CsRhTe2 in R-3m | WC | computed bandgap energy: 0.59 eV
ordered Cd0.2Zn0.8Se in R3m, on the lattice of CdZn4S5 | TPSSh | computed bandgap energy: 2.15 eV [expt.: Cd0.2Zn0.8Se (alloy, zincblende, F-43m): band gap 2.37 eV (film, 300 K, spectroscopic ellipsometry)]